SrMg2Bi2 [I4/mmm] was studied in r2SCAN, where its computed electronic band gap equals 0.45 eV. Rb3CO3F [P63/m] was studied in SG4, where its average volume per atom equals 19.1 Å³ per atom. As measured, Rb3CO3F (R-3c) has a volume of 18.92 Å³/atom (diffraction).